Simulation summary

Task: estimate the GGA-PBEsol result for FeCo2Pt4Ni (space group P2/m) (+1% biaxial strain in the (100) plane, other dimensions held).
Answer: net moment 1.10 μB/atom

Task: estimate the r2SCAN meta-GGA result for LaGa3 (space group I4/mmm).
Answer: energy of formation -0.49 eV/atom

Q: What does HSE06 hybrid DFT give for ordered MnSe0.2Te0.8 (space group I-4m2) ((100)-layered antiferromagnetic order)?
A: The largest spin moment on one atom is 4.480 μB.

Q: What does optB88-vdW give for VRh (space group P4/mmm) (+1% uniaxial strain parallel to [100])?
A: The volume is 13.7 Å³/atom.
In experiments on unstrained VRh (P4/mmm), the volume is 13.58 Å³/atom (diffraction).

Task: estimate the GGA-PBEsol result for CoPt12Pd3 (space group P4/mmm).
Answer: volume 14.6 Å³/atom

Task: estimate the r2SCAN meta-GGA result for Ta5W2 (space group C2/m).
Answer: density of states within about 0.2 eV of the Fermi level 0.877 states/eV per atom

Q: What does r2SCAN meta-GGA give for CsReF6 (space group R-3)?
A: The energy of formation is -2.58 eV/atom.

Q: What does r2SCAN meta-GGA give for LiLa2FeO6 (space group R-3) (+1.5% uniaxial strain along [0001], other dimensions held) (remark: not the ground state)?
A: The mean electron mass is 1.54 m_e.

Task: estimate the evGW0@r2SCAN result for InGa3BP5 (space group R3m) (-0.75% biaxial strain parallel to (11-20)).
Answer: theoretical band gap 0.97 eV

Task: estimate the r2SCAN meta-GGA result for Mg2Cd2S3Se (space group R3m) (constrained to the Mg2Zn2S3Se lattice).
Answer: mean electron mass 0.23 m_e

Q: What does evGW0@r2SCAN give for a two-dimensional (2D) nanosheet of ordered GeSe0.5Te0.5 (uniaxially strained by +3% along a shortest lattice vector, transverse dimensions unchanged)?
A: The theoretical smallest direct gap is 1.370 eV.

Q: What does AM05 give for MnNi3Ga2 (space group P-3m1) (up-up-down spin configuration)?
A: The net moment is 0.22 μB/atom.

Task: estimate the r2SCAN meta-GGA result for SnTe2 (space group P6_3mc) (remark: doubtful: it includes the strain energy of another functional's geometry).
Answer: energy of formation -0.13 eV/atom

Q: What does MS2 give for Mg6Co2Ag (space group P-3m1)?
A: The net moment is 0.35 μB/atom.

Q: What does rMS-RPBEl give for Hf2PtSe6 (space group R-3) (remark: doubtful: it includes the strain energy of another functional's geometry)?
A: The energy of formation is -0.91 eV/atom.

Task: estimate the HSEsol result for Sr4SbNBr2 (space group P2_1/m).
Answer: theoretical smallest direct gap 0.922 eV